1. Ca2NiPd2 (space group Immm): r2SCAN meta-GGA volume 20.1 Å³/atom
2. La4MgMo2O12 (space group C2/m): r²SCAN+U volume 14.6 Å³/atom
3. Sc3AsTe2 (space group C2/c): r2SCAN meta-GGA volume 23.8 Å³/atom
4. NiIr3Si2 (space group P-4m2): r2SCAN meta-GGA volume 14.2 Å³/atom
5. TmB2C2 (space group P4/mbm): r2SCAN meta-GGA volume 9.8 Å³/atom; vs observed: volume 9.86 Å³/atom (diffraction)
6. Sr2ThO4 (space group Pbam): r2SCAN meta-GGA volume 17.1 Å³/atom
7. RhHgTl3 (space group Pm-3m): r²SCAN+rVV10 volume 28.5 Å³/atom
8. KTbCdTe3 (space group Cmcm): r²SCAN+rVV10 volume 33.8 Å³/atom
9. SrMg2F6 (space group P-31m): r2SCAN meta-GGA volume 13.6 Å³/atom
10. rock-salt SrTe (space group Fm-3m): HSE06 hybrid DFT volume 37.6 Å³/atom
11. CsCl-type FeSi: r2SCAN meta-GGA volume 10.1 Å³/atom
12. DyGaO3 (space group Pnma): r2SCAN meta-GGA volume 10.9 Å³/atom
13. BaSi6ON8 (space group Imm2): HSE06 hybrid DFT volume 11.9 Å³/atom
14. MgNi4Zn8 (space group I4/mmm): r2SCAN meta-GGA volume 13.4 Å³/atom
15. KCuZnTe2 (space group I-4m2): r²SCAN+rVV10 volume 26.5 Å³/atom
16. Cu2SnBr6 (space group R-3): HSE06 hybrid DFT volume 31.5 Å³/atom
17. CuMnTiS4 (space group Imma): r2SCAN meta-GGA volume 17.8 Å³/atom
18. Ba8In8O19 (space group Cm): PBE0 volume 17.3 Å³/atom
19. Zn2SeS (space group P-4m2): r²SCANh volume 21.1 Å³/atom
20. Y3MgO (space group Pm-3m): r2SCAN meta-GGA volume 22.6 Å³/atom
21. CdBe4Te5 (space group I-4m2): HSE06 hybrid DFT volume 24.6 Å³/atom
22. β′-As2Te3: r²SCAN+rVV10 volume 28.6 Å³/atom; vs observed: As2Te3 (C2/m): volume 28.45 Å³/atom (diffraction)
23. Sc2BiSe (space group I4_1/amd): r2SCAN meta-GGA volume 23.9 Å³/atom
24. nevskite (BiSe) (space group P-3m1): r²SCAN+rVV10 volume 30.1 Å³/atom; vs observed: BiSe (Fm-3m): volume 26.87 Å³/atom (diffraction)
25. aeschynite-type CaTa2O6: r2SCAN meta-GGA volume 12.4 Å³/atom; vs observed: volume 12.41 Å³/atom (diffraction)
26. Y5Ge2Sb2 (space group Cmce): r2SCAN meta-GGA volume 26.6 Å³/atom
27. Zr3Al2N (space group P4_132): r2SCAN meta-GGA volume 16.8 Å³/atom
28. Zr2AlN (space group P6_3/mmc): DFT (PBEsol) volume 16.1 Å³/atom
29. Ba3OTe (space group Pm-3m): r²SCAN+rVV10 volume 30.4 Å³/atom
30. BiAsTe3 (space group P2_1/m): optB86b-vdW volume 32.7 Å³/atom
31. inverse spinel MgGa2O4 (space group Imma): r²SCAN+U volume 10.1 Å³/atom
32. rhombohedral PbNb2O6 (space group R3m): r2SCAN meta-GGA volume 13.8 Å³/atom; vs observed: volume 13.62 Å³/atom (diffraction)